Calculated properties

CS14 (R-3m) (at a pressure of 4.5 GPa) was studied in vdW-DF-cx, where its average volume per atom equals 20.2 A^3/atom. Experiment gives CS14 (R-3m) at ambient pressure a volume of 25.30 Å³/atom (diffraction).
Cs2SiP2 (Ibam) was studied in DFT (r2SCAN), where its average volume per atom equals 33.4 A^3/atom. In the lab, Cs2SiP2 (Ibam) shows a volume of 32.66 Å³/atom (diffraction).
ScAuAg (I4mm) was studied in HSEsol, where its average volume per atom equals 17.9 A^3/atom.
Within DFT-PBEsol, YScAl4 (F-43m) is found to have an average volume per atom of 18.8 A^3/atom.